Simulation summary

Calculations on the (110) facet of Sr3BeN2O [P4/mmm, tetragonal] (13.2 Å film) with hybrid DFT (HSE06) yield a computed smallest valence-to-conduction band gap at the same k-point of 1.852 eV. Calculations on the (110) facet of ScRhCuAl [F-43m, cubic] (6.5 Å film) with DFT (LDA) yield an electron work function of 4.23 eV. With MS-PBEl, we obtain for a neutral S vacancy (site 2 of 4) in Pt2S2SeTe [Cm] (36-atom cell) a N(E) within ~0.4 eV of E_F of 0.246 states/eV per atom. Calculations on the (110) surface of SrZrPd2 [P4/mmm] (4.8 Å film) with hybrid DFT (HSE06) (remark: doubtful) yield a N(E) within ~0.2 eV of E_F of 0.489 states/eV per atom. Calculations on PtZnIn [F-43m, cubic] with PET-OMAD-S (machine-learned potential) (remark: without LO-TO splitting) yield a maximum zone-center phonon frequency (no LO-TO splitting) of 160 cm⁻¹. With DFT (r2SCAN), we obtain for the (110) facet of SrCaSn [F-43m, cubic] (8.2 Å film) a surface energy γ of 0.64 J/m2. With r²SCAN+D3(BJ)+SOC, we obtain for a free-standing 2D crystal of ZnBi2F12 [P-1, triclinic] (2 layers) an electron affinity of 7.94 eV. Calculations on Fe6BSi2 [P-62m, hexagonal] with DFT (r2SCAN) yield an average volume per atom of 10.7 Å³/atom. With DFT (r2SCAN), we obtain for neutral interstitial Li in Na2HOBr [P2_1/m, monoclinic] (30-atom cell, from the pure elements) a defect formation energy of 1.55 eV. Calculations on the (0001) facet of Mg4Rh2Ag3 [P-3m1, trigonal] (8.4 Å film) with r²SCAN+rVV10 (remark: doubtful: it includes the strain energy of another functional's geometry) yield a surface energy γ of 1.38 J/m2. With hybrid DFT (HSE06), we obtain for the (10-10) facet of Nb2Co3Sn [P6_3/mmc, hexagonal] (4.3 Å film) a computed VBM–CBM gap of 0.00 eV. With TM, we obtain for the (100) facet of TaRuRhGa [I-4m2, tetragonal] (8.2 Å film) (remark: doubtful: it includes the strain energy of another functional's geometry) a surface energy γ of 2.87 J/m2. With DFT (PBEsol), we obtain for an In atom occupying a Zn lattice site (site 2 of 3) in MgZnSe2 [P1, triclinic] (1 in 6) (remark: doubtful) a cell spin magnetic moment of 0.329 μ_B and a max. atomic spin moment m_s of 0.068 μ_B. With r²SCAN+SOC, we obtain for a Zr atom occupying a Ba lattice site (site 1 of 2) in Ba2PtCu [R3m, rhombohedral] (1 in 14) (remark: doubtful: it includes the strain energy of another functional's geometry) a substitution energy E_sub of 1.03 eV. Calculations on the (11-20) facet of Ge3C [R-3m, rhombohedral] (3.6 Å film) with DFT (PBEsol) yield an electron affinity of 4.41 eV. Calculations on a Mn atom occupying a Cr lattice site in LaCr2Si2C [P4/mmm, tetragonal] (1 in 8) with DFT (r2SCAN) yield a N(E) within ~0.4 eV of E_F of 0.504 states/eV per atom, a spin polarisation in the vicinity of the Fermi level of -1.64 %, a cell spin magnetic moment of 9.389 μ_B and a max. atomic spin moment m_s of 1.699 μ_B. Experiment gives GaN (P63mc) a volume of 11.52 Å³/atom (diffraction). With r²SCAN+rVV10, we obtain for GaN [P-6m2, hexagonal] an average volume per atom of 13.1 Å³/atom. Calculations on Ti8V4PdAu3 [Cm] with hybrid DFT (HSE06) yield a N(E) within ~0.4 eV of E_F of 0.605 states/eV per atom. Calculations on Zr2CoGe2 [C2/m, monoclinic] with r²SCAN+rVV10 yield a N(E) within ~0.4 eV of E_F of 0.635 states/eV per atom. With DFT (r2SCAN), we obtain for the (100) facet of TiNbMo4 [Cmmm, orthorhombic] (8.9 Å film) an electron work function of 4.43 eV. With DFT (PBEsol), we obtain for a Ga atom occupying a Ge lattice site in Pd7Ge [Fm-3m, cubic] (1 in 4) a N(E) within ~0.4 eV of E_F of 1.125 states/eV per atom. Calculations on V3MoB4 [Pm, monoclinic] with DFT (r2SCAN) yield an average volume per atom of 9.3 Å³/atom. Calculations on a neutral Y vacancy in Y2GaSi2 [P4/mbm, tetragonal] (30-atom cell) with DFT (LDA) yield a N(E) within ~0.4 eV of E_F of 0.403 states/eV per atom. Calculations on neutral antisite Hg on the Cs sublattice in Cs2PdHgBr6 [I4/mmm, tetragonal] (40-atom cell) with DFT (PBEsol) yield a cell spin magnetic moment of 1 μ_B and a max. atomic spin moment m_s of 0.426 μ_B.